compound  space group  case  measured  method  remark  electron effective mass [m_e]
Ca3In2O5Se  P4/mmm  -  -  EV93  -  0.24
lanthanum cesium selenide LaCsSe2  R-3m, #166  -  -  HSE  -  0.53
ordered Mg0.5Zn0.5PbS2  I-4, #82  at a pressure of 4 GPa  -  r²SCAN  -  0.40
Ac2HfN2Se2  I4/mmm, #139  -  -  GGA-PBEsol  doubtful  0.27
SrHfTeO6  P312  -  -  GGA-PBEsol  -  0.52
ordered AlGaS2.5Se0.5  C2, #5  -  -  HSE  -  0.47
CB4Cl6O  R3m, #160  -  -  MS-B86bl  -  3.03
Ga2O3 (gallium sesquioxide)  Pnma, #62  uniaxial ε_[100] = +2.25%, ε⊥ = 0  Ga2O3 (β, C2/m): electron mass = 0.284 m_e (single crystal, 300 K, isotropic, no detectable anisotropy, n-type, optical Hall effect)  r²SCAN+D3(BJ)  -  0.26
La4SeS3O4  Cm, #8  at a pressure of 2 GPa  -  r²SCAN  -  0.55
Sr4N2FI  R-3m, #166  -  -  GGA-PBEsol  -  0.31
rock-salt SrO  Fm-3m  +2% biaxial strain in the (110) plane  unstrained SrO (Fm-3m): electron mass = 0.77 m_e (polaron, Hall mobility)  r²SCAN  -  0.52
C7H8S  P21, #4  -  -  r²SCAN+D3(BJ)  -  1.37
Au2CdGeS4  Pmn21, #31  (100) plane strained biaxially by -0.8%  -  GGA-PBEsol  -  0.47
2H-molybdenum(IV) telluride  P63/mmc, #194  -  -  HISS  -  0.47
stibnite-type bismuth sulphide  -  (100) plane strained biaxially by +3%  Bi2S3 (Pnma): electron mass = 0.76 m_e (polycrystal, 3.4e+19 carriers per cm³, 295 K)  LDA  -  0.41
LuTaO4 (lutetium orthotantalate)  Cmc21, #36  +3% uniaxial deformation along [001]  -  TASK  -  1.46
BaAl2TiO6  I-42m  -  -  GGA-PBEsol  doubtful: two programs disagree under PBEsol  1.42
Al4CO4 (aluminium tetraoxycarbide)  Cmc21, #36  (001) biaxial strain, ε∥ = +2%, ε⊥ = 0  -  r²SCAN  -  0.38
Sn4PbCdSe6  C2/m  -  -  r²SCAN  -  0.20
Ca2ScAgS4  P2/m  +2.4% uniaxial strain along [100]  -  r²SCAN  doubtful  0.61
C12H16CdN2S8  C2/m  +0.8% biaxial strain in the (010) plane  -  r²SCAN+rVV10  -  1.81
KLa2NbO6  R3  -  -  GGA-PBEsol  doubtful  3.34
C5H5BrClN  Pca21, #29  at a pressure of 0.5 GPa  -  rVV10  -  3.11
alpha-AgGaO2  R-3m  -0.8% uniaxial strain along [0001]  -  LDA  -  0.37